Simulation summary

1. BaCo12Si6 (R-3m), no spin: DFT (r2SCAN) formation energy -0.13 eV per atom
2. orthorhombic Li2 Mg1 S4 Si1 (Pmn2_1, #31): PBE0 formation energy -1.30 eV per atom
3. Fe3Sn7 (Im-3m): DFT (r2SCAN) formation energy 0.23 eV per atom
4. BaHgS2 (Pmc21): DFT (r2SCAN) formation energy -1.39 eV per atom
5. orthorhombic Be1 Cs1 Sc1 Se3 (Cmcm, #63): DFT (r2SCAN) formation energy -1.58 eV per atom
6. tetragonal Ge7 Ni4 Ti4 (I4/mmm, #139): DFT (r2SCAN) formation energy -0.52 eV per atom
7. cubic N4 Sc3 Ti1 (Pm-3m, #221): DFT (r2SCAN) formation energy -2.10 eV per atom
8. Ta2Cu2Be15 (R-3m): DFT (r2SCAN) formation energy -0.20 eV per atom
9. CeFe4Sb12 skutterudite: DFT (r2SCAN) formation energy -0.12 eV per atom
10. cubic Sc4 Sn3 (I-43d, #220): DFT (r2SCAN) formation energy -0.72 eV per atom
11. orthorhombic Hf1 N4 Y3 (Cmmm, #65): DFT (r2SCAN) formation energy -1.97 eV per atom
12. tetragonal Ba1 Li2 S4 Si1 (I-42m, #121): DFT (r2SCAN) formation energy -1.60 eV per atom
13. hexagonal C2 Cr1 Ti1 (P6_3/mmc, #194): DFT (r2SCAN) formation energy -0.43 eV per atom
14. Hf3ZrN4 (Pm-3m): DFT (r2SCAN) formation energy -1.89 eV per atom
15. hexagonal Au5 Tl1 (P6/mmm, #191): DFT (r2SCAN) formation energy 0.00 eV per atom
16. monoclinic As4 Fe3 Ni1 (Pm, #6): DFT (r2SCAN) formation energy -0.13 eV per atom
17. rhombohedral Al2 C1 N1 O1 Sc1 (R-3m, #166): DFT (r2SCAN) formation energy -1.81 eV per atom
18. LaCrO3 (Pnma): r2SCAN+U formation energy -3.20 eV per atom [experimental value: formation enthalpy -1536 kJ/mol (298.15 K, from solid-state cell emf measured at 875-1175 K)]
19. CuZn2V2O8 (P-1): r2SCAN+U+rVV10 formation energy -1.93 eV per atom
20. NbAu (Pmmn): DFT (r2SCAN) formation energy -0.13 eV per atom
21. rhombohedral Ir1 Li5 Zn2 (R-3m, #166): DFT (r2SCAN) formation energy -0.18 eV per atom
22. Mn3Ga (I4/mmm): DFT (r2SCAN) formation energy -0.16 eV per atom
23. Ba3Sc2S6 (I4/mmm): DFT (r2SCAN) formation energy -2.34 eV per atom
24. YCoGa (Pnma): DFT (r2SCAN) formation energy -0.46 eV per atom
25. monoclinic O7 P2 Pd2 (C2/c, #15): DFT (r2SCAN) formation energy -1.64 eV per atom
26. trigonal Ca1 Ga2 Ge2 (P-3m1, #164): DFT (r2SCAN) formation energy -0.38 eV per atom
27. tetragonal In1 P1 S4 (I-4, #82): hybrid DFT (HSE06) formation energy -0.46 eV per atom
28. rhombohedral Ni1 Y2 Zn16 (R3m, #160): DFT (r2SCAN) formation energy -0.28 eV per atom
29. HfVI6 (R3): r2SCAN+U formation energy -0.96 eV per atom
30. monoclinic B4 Cr3 Ta2 (C2/m, #12): DFT (r2SCAN) formation energy -0.48 eV per atom
31. Mn3GaC (Pm-3m): DFT (r2SCAN) formation energy -0.16 eV per atom
32. monoclinic Ca1 Cr3 O13 P3 (P2_1/m, #11): hybrid DFT (HSE06) formation energy -2.50 eV per atom